Calculated properties

r²SCAN+D3(BJ) gives a nanosheet of Sb2Se2Te in R-3m, no. 166 (1L) a calculated direct band gap of 1.138 eV.
DFT-LDA predicts that a nanosheet of B6C3Se2S has a conduction-band effective mass of 0.47 mₑ.
As measured, Si (Fd-3m) has a shear modulus of 66.6 GPa (isotropic aggregate from single-crystal data), a Young's modulus of 160 GPa (diamond), a C11 of 166 GPa (diamond, ultrasonic wave propagation), a C12 of 63.9 GPa (diamond, single crystal, pure), a C44 of 79.51 GPa (diamond, single crystal) and a Poisson's ratio of 0.27 (diamond, single crystal, 300 K). GGA-PBEsol predicts that Si has a GH of 61.20 GPa, an E_Hill of 150.8 GPa, an elastic modulus C11 of 156.1 GPa, an elastic modulus C12 of 62.35 GPa, an elastic modulus C44 of 73.15 GPa and a Hill-averaged Poisson ratio of 0.232.
r²SCAN gives the ordered In0.5Al0.5N (010) surface in Cm, no. 8 (d_slab = 8.3 Å) a mean NN distance of 1.916 angstrom, a slab thickness between the outermost nuclei of 6.950 angstrom and a minimum atomic pair distance r_min of 1.797 angstrom.
r²SCAN gives the NiSi (001) surface in Pmmn, no. 59 (d_slab = 9.4 Å) a D(E) averaged from about 0.2 eV below to about 0.2 eV above EF of 0.400 states/eV per atom.
r²SCAN gives a neutral vacancy on the Pb sublattice in laurionite-type HPbOBr (32-atom simulation cell, with respect to the elemental phases) an energy of formation of 4.9 eV.
PET-OMat-S (machine-learned potential) predicts that the Al4WTi (010) surface in Amm2, no. 38 (d_slab = 9.6 Å) has an E_surf of 1.7 J/m².
DFT-LDA gives a neutral vacancy on the Mo sublattice in MoWS2Te2 in P-6m2, no. 187 (24-atom simulation cell, with respect to the elemental phases) (remark: doubtful: it includes the strain energy of another functional's geometry) an energy of formation of 2.8 eV.
DFT-LDA gives Ge5C3 in P-43m, no. 215 a formation energy of 0.6 eV per atom.
PET-OMAD-S+D3(BJ) (machine-learned potential) gives the ordered Mg0.5Cd0.5Te (110) surface in I-42d, no. 122 (d_slab = 11.4 Å) an E_surf of 0.5 J/m².
DFT-LDA predicts that the Ti2Zr (11-20) surface in P-6m2, no. 187 (d_slab = 9.4 Å) (remark: doubtful: it includes the strain energy of another functional's geometry) has an E_surf of 2.0 J/m².
r²SCAN+D3(BJ) predicts that a N dopant on an O site in Be2KBO3F2 in R32, no. 155 (1 out of 12) has a net magnetic moment of the simulation cell (spin only) of 1 μ_B and a maximum site-projected spin moment of 0.423 μ_B.
PET-MAD-S 1.6 (machine-learned potential) gives a neutral interstitial H atom in Zn2CdMg2O5 in Cm, no. 8 (30-atom simulation cell, with respect to the elemental phases) an energy of formation of 0.2 eV.
PBE+D3(BJ) gives ordered In0.5Ga0.5Se in Pm, no. 6 a formation energy of -0.5 eV per atom.
PBE+D3(BJ) predicts that a (11-20) film of ZnSe (about 8 Å thick) has an ionisation energy of 5.9 eV.
GGA-PBE gives a neutral N interstitial in CdGeNAs in P3m1, no. 156 (36-atom simulation cell, with respect to the elemental phases) (remark: doubtful) an energy of formation of 1.5 eV.